GaInPoSe2 (Cc) / r2SCAN / E_f: -0.57 eV/atom
scheelite WSrO4 (I41/a) / PBEsol / E_f: -2.71 eV/atom; vs expt.: formation enthalpy -1639 kJ/mol, or -2.832 eV/atom (298 K, Barin's thermochemical tables)
In2AuAgTe4 (Fmm2) / PBEsol+SOC (remark: doubtful: it includes the strain energy of another functional's geometry) / E_f: -0.14 eV/atom
RbAsS2 (Cc) / SCAN+rVV10 / E_f: -0.80 eV/atom
Sc3Ca (P-6m2) / AM05 / E_f: 0.12 eV/atom
Sn2PdLaSi (I4mm) / LDA / E_f: -0.69 eV/atom
GaAgZr2 (P4/mmm) / SOGGA / E_f: -0.37 eV/atom
CrCaF6 (R-3) / HSE06 / E_f: -3.20 eV/atom
PbAuAs (R3m) / HSE06 (remark: doubtful: it includes the strain energy of another functional's geometry) / E_f: 0.13 eV/atom
Zn3CdP8 (P1) / r2SCAN / E_f: -0.28 eV/atom
ordered BaSe0.8Te0.2 (I4/m) / PET-OMat-S+D3(BJ) (machine-learned potential) / E_f: -2.00 eV/atom
In2SrO4 (P21/m) / AM05 / E_f: -2.06 eV/atom
Nb6IrNi (Pm-3) / rev-vdW-DF2 / E_f: -0.23 eV/atom
InBiAu2Cu (P3m1) / BEEF-vdW / E_f: 0.02 eV/atom
MgZr2Sn (P4/mmm) / r2SCAN / E_f: -0.35 eV/atom
PbLaO2Cl (I4mm) / r2SCAN / E_f: -2.62 eV/atom
TaHfO4 (I41md) / PBEsol / E_f: -3.02 eV/atom
AlZn2Hg3 (Cmmm) / SOGGA (remark: doubtful: it relaxed to a cell whose proportions differ from the given one's by over 8%) / E_f: 0.11 eV/atom
VWIrPt (Pmmm) / LDA / E_f: -0.42 eV/atom
ZnNaP (P4/nmm) / RPA@r2SCAN / E_f: -0.54 eV/atom
RuCuGa (P4/nmm) / LAK (remark: doubtful: it includes the strain energy of another functional's geometry) / E_f: -0.10 eV/atom
ZrCs2Cl4Br2 (C2/m) / LDA (remark: doubtful: it includes the strain energy of another functional's geometry) / E_f: -2.13 eV/atom
CdHf3N4 (Pm-3m) / r2SCAN / E_f: -1.35 eV/atom
Rh2BaP2 (I4/mmm) / TM / E_f: -0.99 eV/atom